* K2MgSi2O6 (No. 121): r2SCAN magnetic moment 0.00 μB/atom
* Li2CaGeSe4 (No. 82): HSEsol magnetic moment 0.00 μB/atom
* LiCoCrO3(PO4) (No. 1): r2SCAN+U (remark: the magnetic order is undecided) magnetic moment 0.27 μB/atom
* C14 Laves phase ScRe2: r2SCAN magnetic moment 0.00 μB/atom
* NbTe2 (No. 166): r2SCAN+rVV10 magnetic moment 0.05 μB/atom
* KAu3Te2 (No. 164): r2SCAN+rVV10 magnetic moment 0.00 μB/atom
* Cu3Fe4ThO12 (No. 204): r2SCAN magnetic moment 0.75 μB/atom
* LuYIr8B8 (No. 115): r2SCAN magnetic moment 0.00 μB/atom
* BiCdS2Br (C2/m): PBE magnetic moment 0.00 μB/atom
* Ca8Mg7Ni2 (No. 139): r2SCAN magnetic moment 0.00 μB/atom
* Pu3Ru2Ag (No. 123): PBE magnetic moment 1.45 μB/atom
* Tm2Ir3Al (No. 166): r2SCAN (remark: 4f moments left out) magnetic moment 0.00 μB/atom
* K3Au5Pb (No. 74): r2SCAN magnetic moment 0.00 μB/atom
* NiTi3S6 (No. 163): r2SCAN magnetic moment 0.03 μB/atom
* CsMgPdF5 (No. 63): r2SCAN+rVV10 magnetic moment 0.00 μB/atom
* YNiIn2 (No. 63): PBE magnetic moment 0.00 μB/atom
* Tl2BeF4 (No. 164): r2SCAN magnetic moment 0.00 μB/atom
* alpha-NaFeO2-type SrHfN2: r2SCANh magnetic moment 0.00 μB/atom
* TlCrBr3 (C2/c): r2SCAN magnetic moment 0.00 μB/atom
* TbCr2B6 (No. 71): PBE (remark: 4f moments left out) magnetic moment 0.00 μB/atom
* LuCr(BO3)2 (R-3): r2SCAN+U (remark: the magnetic order is undecided) magnetic moment 0.30 μB/atom
* ThTe (No. 221): PBE magnetic moment 0.00 μB/atom
* NaZn4Sb3 (P63/mmc): r2SCAN+rVV10 magnetic moment 0.00 μB/atom
* SbAsTe3 (No. 1): r2SCAN+rVV10 magnetic moment 0.00 μB/atom
* CrCoB (No. 46): PBE magnetic moment 0.00 μB/atom
* GdMg (No. 123): r2SCAN magnetic moment 0.00 μB/atom [experimental value: GdMg (Pm-3m): net moment 2.5 μB/atom (roughly, the net moment of a canted state, at a low temperature, by magnetisation measurements)]
* RbBi2IF6 (Imm2): r2SCAN+rVV10 magnetic moment 0.00 μB/atom
* CaCu3Ni4O12 (No. 204): r2SCAN magnetic moment 0.15 μB/atom
* Cs2PtBi2 (Cmcm): PBE magnetic moment 0.00 μB/atom
* NiZr2NbTe6 (No. 2): r2SCAN magnetic moment 0.00 μB/atom
* Ti6RuB2 (Cmmm): r2SCAN magnetic moment 0.00 μB/atom
* DyCuS2 (No. 166): rev-vdW-DF2 (remark: 4f moments left out) magnetic moment 0.00 μB/atom